Simulation summary

Task: estimate the PET-OMAD-S (machine-learned potential) result for ScPO$_{4}$ (space group I-4, tetragonal) (under biaxial strain of +1.6% in the (001) plane).
Answer: atomic volume 21.8 Å^3/atom
In experiments on unstrained ScPO4 (I41/amd), the volume is 10.43 Å³/atom (diffraction).

Q: What does DFT-PBE give for ZrGeSiO$_{6}$ (space group P2, monoclinic)?
A: The atomic volume is 18.7 Å^3/atom.

Task: estimate the SevenNet-0 (machine-learned potential) result for Rb2RuF6 (space group P-3m1).
Answer: atomic volume 17.4 Å^3/atom

Q: What does DFT-PBE give for Nb$_{2}$AsP (space group Cm, monoclinic) (uniaxial strain ε = +2% along [100])?
A: The atomic volume is 17.0 Å^3/atom.

Q: What does DFT-PBEsol give for hafnium niobium molybdenum nitride (HfNb$_{2}$Mo$_{3}$N$_{6}$) (space group P3m1, trigonal) (uniaxial strain ε = -1.5% along [1-100])?
A: The atomic volume is 10.3 Å^3/atom.

Q: What does PET-MAD-S 1.6 (machine-learned potential) give for Hf2TaNbN4 (space group P3m1) (P3m1 order with 20% unlike pairs)?
A: The atomic volume is 11.0 Å^3/atom.

Q: What does PET-OMAD-S (machine-learned potential) give for yttrium indium gallium oxide (YInGa$_{2}$O$_{6}$) (space group P-3m1, trigonal)?
A: The atomic volume is 11.9 Å^3/atom.

Q: What does MACE-MPA-0 (machine-learned potential) give for the Ni-Cu-In compound NiCuIn$_{2}$ (space group P2/m, monoclinic)?
A: The atomic volume is 18.3 Å^3/atom.

Q: What does DFT-PBE give for lead tantalum oxide (Pb$_{4}$Ta$_{2}$O$_{9}$) (space group P-3m1, trigonal)?
A: The atomic volume is 16.3 Å^3/atom.

Task: estimate the DFT-r2SCAN result for In2AsSb (space group P-4m2).
Answer: atomic volume 31.8 Å^3/atom

Task: estimate the PET-OMat-S (machine-learned potential) result for titanium zirconium nitride (Ti$_{2}$ZrN$_{3}$) (space group I4/mmm, tetragonal).
Answer: atomic volume 10.6 Å^3/atom

Task: estimate the rigid-ion Morse (force field) result for barium zirconium titanium oxide (Ba$_{2}$ZrTiO$_{6}$) (space group Pmm2, orthorhombic) (under biaxial strain of +0.5% in the (010) plane) (remark: doubtful).
Answer: atomic volume 13.9 Å^3/atom

Q: What does rigid-ion Morse (force field) give for MgZn2O3 (space group Cm) (Cm order with 50% unlike pairs)?
A: The atomic volume is 11.8 Å^3/atom.

Task: estimate the CHGNet 0.3.0 (machine-learned potential) result for molybdenum phosphide (MoP) (space group P-6m2, hexagonal) (under biaxial strain of -1.5% in the (0001) plane).
Answer: atomic volume 14.4 Å^3/atom
As measured, unstrained MoP (P-6m2) has a volume of 14.35 Å³/atom (diffraction).

Task: estimate the PET-OMAD-S (machine-learned potential) result for Ti$_{5}$Te$_{2}$Se$_{2}$ (space group C2/m, monoclinic) (under biaxial strain of -3.6% in the (100) plane).
Answer: atomic volume 18.1 Å^3/atom

Q: What does MACE-MPA-0 (machine-learned potential) give for HfZr2NbO8 (space group Pmm2) (-1.6% uniaxial strain along [001])?
A: The atomic volume is 11.3 Å^3/atom.